First-principles data

Within r2SCAN meta-GGA, C5H8BrIN2OTe (space group P-1) (remark: doubtful: it includes the strain energy of another functional's geometry) is found to have a formation energy of -0.28 eV per atom.

In the lab, unstrained BaAl2O4 (P6322) shows a volume of 14.82 Å³/atom (diffraction). barium aluminate (space group #182) (+1.2% biaxial strain in the (0001) plane) was studied in GGA-PBEsol, where its volume equals 15.1 Å³ per atom.

Pb5SnS3Te3 (space group #156) (+1.2% uniaxial strain along [0001]) was studied in r2SCAN meta-GGA, where its theoretical band gap equals 0.59 eV.

Within PBEsol+D3(BJ), AsOF (space group #62) is found to have an energy relative to the P21 structure of -4.45 meV/atom.

Measurements on unstrained Cu3SbS4 (famatinite, I-42m) find a band gap of 0.74 eV (298 K). Within HSE06 hybrid DFT, famatinite Cu3SbS4 (space group I-42m) (-0.5% uniaxial strain along [001]) (remark: doubtful) is found to have a theoretical smallest direct gap of 0.465 eV.

WCu6Ti5 (space group #65) was studied in HSE06 hybrid DFT, where its volume equals 14.3 Å³ per atom.

Within r2SCAN meta-GGA, Ca2PdIrIn (space group #47) is found to have a density of 7.258 g/cm³ and a mean distance to the nearest neighbour of 2.806 Å.

Within GGA-PBEsol, CrFeRhGe (space group #216) is found to have a lowest optical phonon at the zone centre (negative if imaginary) of 180.4 cm⁻¹.

NaMn3O6 (space group #12) was studied in r2SCAN meta-GGA, where its lattice constant a equals 4.908 Å, its lattice constant b equals 8.491 Å, its lattice constant c equals 5.843 Å, its density equals 4.031 g/cm³, its mean distance to the nearest neighbour equals 1.962 Å and its β of the conventional cell equals 106.2 °.

Within PET-OMat-S (machine-learned potential), Sc2Ti2MoAl3 (space group #119) (remark: without LO-TO splitting) is found to have a highest zone-center phonon of 339 cm⁻¹.

Ag6Sn (space group #166) was studied in PET-OMat-S (machine-learned potential), where its lowest optical phonon at the zone centre (negative if imaginary) equals 49.50 cm⁻¹.

Within B3LYP, Cs2AuCuTe2 (space group C2/m) is found to have a theoretical band gap of 2.89 eV.

2H-silver aluminate was studied in WC, where its theoretical smallest direct gap equals 2.567 eV.

CrHfF6 (space group I4/mmm) (spins ferromagnetic) was studied in PBEsol+SOC, where its largest spin moment on one atom equals 3.716 μB and its largest orbital moment on one atom, in size equals 0.067 μB.

Li2HPS4 (space group #1) was studied in PET-MAD-S 1.6+D3(BJ) (machine-learned potential), where its volume equals 18.3 Å³ per atom.

Within r2SCAN meta-GGA, Ni3Cu5 (space group P4mm) (-1% uniaxial strain along [110]) is found to have a lattice constant a of 3.508 Å, a lattice constant c of 7.147 Å, a density of 9.323 g/cm³, a mean distance to the nearest neighbour of 2.465 Å, a shortest distance from Ni to its first shell of neighbours of 2.460 Å and a longest distance from Ni to its first shell of neighbours of 2.521 Å.

Cu3Au-type ScIr3 (at 2 GPa) was studied in HISS+SOC, where its bulk modulus equals 290 GPa.

ScInO3 (space group P2/m) was studied in MACE-MPA-0 (machine-learned potential) (remark: without LO-TO splitting), where its highest zone-center phonon equals 837 cm⁻¹.

VCl3 (space group C2/m) was studied in r2SCAN+D3(BJ), where its largest spin moment on one atom equals 1.814 μB.

Within GGA-PBEsol, CaBi2ZrO6 (space group #146) (at 8 GPa) is found to have a median energy of the optical transitions of 6.149 eV.

Within r2SCAN meta-GGA, YGaN2 (space group #156) (at 3 GPa) is found to have an electron effective mass of 0.16 electron masses.

Experimentally, BaZrO3 (Pm-3m) has a Poisson's ratio of 0.237 (polycrystal, 96% dense, 298 K) and a Debye temperature of 544 K (from elastic constants, ultrasonic pulse echo). barium zirconate (space group #148) was studied in r2SCAN meta-GGA, where its elastic constant C44 equals 37.70 GPa, its Poisson's ratio (Hill average) equals 0.325, its longitudinal speed of sound in a polycrystal equals 5.412 km/s, its transverse speed of sound in a polycrystal equals 2.758 km/s and its elastic Debye temperature equals 362.2 K.

Within HSE06+D3(BJ), C14H10N2 (space group #14) (at 1 GPa) is found to have a theoretical band gap of 3.33 eV.

Within OFR2, Ti2ZnN (space group R-3m) (+0.8% uniaxial strain along [1-100]) is found to have a density of states within about 0.2 eV of the Fermi level of 0.639 states/eV per atom and a mean Fermi velocity of 2.949 10⁵ m/s.